Within r2SCAN meta-GGA, NdMg$_{5}$Ni in No. 63 is found to have an intraband plasma frequency of 3.43 eV, a Fermi velocity v$_{F}$ (rms) of 5.00 ×10⁵ m/s, an interconnect figure of merit ρλ of 22.7 ×10⁻¹⁶ Ω m², a minimum unscreened plasma frequency of 2.38 eV, a max. plasma freq. of 4.73 eV and a best-axis ρλ of 13.0 ×10⁻¹⁶ Ω m².
YZrCu in Cmcm was studied in r2SCAN meta-GGA, where its L* (CIELAB colour) equals 79, its a* value equals 0.00, its b* value equals 1 and its chroma (C*$_{ab}$) equals 1.
Within r2SCAN meta-GGA, Mn$_{5}$Pt$_{6}$Cu in No. 71 is found to have a Mn 3d electron count per atom (filled states) of 5.5, an occupied Mn 3d band center relative to the Fermi level of -3.24 eV, a Pt 5d electron count per atom (filled states) of 9.1, an occupied Pt 5d band center relative to the Fermi level of -3.50 eV, a Cu 3d electron count per atom (filled states) of 9.7 and an occupied Cu 3d band center relative to the Fermi level of -2.43 eV.
Rb$_{2}$MgZr$_{2}$Te$_{6}$ in No. 12 was studied in r²SCAN+rVV10, where its shortest Zr–Te distance equals 2.92 angstrom, its shortest Mg–Te distance equals 2.96 angstrom and its shortest Rb–Te distance equals 3.59 angstrom.
Nb$_{5}$Rh$_{6}$Cu in No. 71 was studied in r2SCAN meta-GGA, where its intraband plasma frequency equals 3.16 eV, its Fermi velocity v$_{F}$ (rms) equals 2.91 ×10⁵ m/s, its interconnect figure of merit ρλ equals 16.3 ×10⁻¹⁶ Ω m², its minimum unscreened plasma frequency equals 2.50 eV, its max. plasma freq. equals 3.70 eV and its best-axis ρλ equals 12.9 ×10⁻¹⁶ Ω m².
Within r2SCAN meta-GGA, ScPd$_{2}$Cd in No. 225 is found to have an absorption cross section per unit volume of a small sphere in water from 400 to 700 nm of 22 μm²/μm³ and an absorption cross section per unit volume of a small sphere in water from 700 to 1350 nm of 8.6 μm²/μm³.
BaAu$_{2}$InBi in No. 119 was studied in r²SCAN+rVV10 (remark: metallic, and in good metals electrons carry most of the heat), where its B/G equals 3.57, its longitudinal speed of sound equals 2.88 km s⁻¹, its transverse sound velocity equals 1.30 km s⁻¹, its average sound velocity equals 1.47 km s⁻¹, its Debye temp. equals 145 K and its minimum lattice thermal conductivity equals 0.34 W/m-K.
BaAu$_{2}$BiP in No. 11 was studied in r²SCAN+rVV10, where its 450 nm reflectance equals 46 %, its 550 nm reflectance equals 47 %, its 633 nm reflectance equals 42 % and its 650 nm reflectance equals 41 %.
Within r2SCAN meta-GGA, Nb$_{3}$AlB$_{8}$ in No. 191 is found to have a 450 nm reflectance of 50 %, a 550 nm reflectance of 56 %, a 633 nm reflectance of 57 % and a 650 nm reflectance of 60 %.
Ta$_{2}$VMn in No. 123 was studied in r2SCAN meta-GGA, where its tantalum electric field gradient (V$_{zz}$) equals 2.75 ×10²¹ V/m², its EFG asymmetry (Ta) equals 0.00, its magnitude of C$_{Q}$(Ta) equals 211 MHz, its frequency of the uppermost Ta NQR line equals 45.2 MHz, its vanadium electric field gradient (V$_{zz}$) equals 1.45 ×10²¹ V/m² and its EFG asymmetry (V) equals 0.00.
Within r2SCAN meta-GGA, CaIrZnAl in No. 12 is found to have a magnitude of C$_{Q}$(Zn) of 16.7 MHz, a frequency of the uppermost Zn NQR line of 4.73 MHz, an aluminum electric field gradient (V$_{zz}$) of 3.00 ×10²¹ V/m², an EFG asymmetry (Al) of 0.23, a magnitude of C$_{Q}$(Al) of 10.6 MHz and a frequency of the uppermost Al NQR line of 3.15 MHz.
TaFe$_{5}$ in No. 216 was studied in r2SCAN meta-GGA, where its interband ε$_{2}$ at 0.5 eV equals 34, its interband ε$_{2}$ at 0.75 eV equals 53, its interband ε$_{2}$ at 1 eV equals 47, its interband ε$_{2}$ at 1.25 eV equals 33, its interband ε$_{2}$ at 1.5 eV equals 35 and its interband ε$_{2}$ at 2 eV equals 31.
Ca$_{2}$Au$_{3}$ZnAl$_{4}$ in No. 115 was studied in r2SCAN meta-GGA, where its DOS(E$_{F}$) (with SOC) equals 0.40 per eV per atom.
As measured, Fe3Ge (Fm-3m) has a saturation moment per atom of 1.323 μB (saturation magnetisation). Fe3Ge in Fm-3m was studied in r2SCAN meta-GGA, where its magnetic moment per atom equals 1.79 μB per atom.
BaC$_{8}$ in No. 70 was studied in r2SCAN meta-GGA, where its barium electric field gradient (V$_{zz}$) equals -22.6 ×10²¹ V/m², its EFG asymmetry (Ba) equals 0.05, its magnitude of C$_{Q}$(Ba) equals 129 MHz and its frequency of the uppermost Ba NQR line equals 64.6 MHz.
NiAu2Zn2 in C2/m was studied in r2SCAN meta-GGA, where its second-order elastic constant C$_{46}$ equals -10.6 GPa.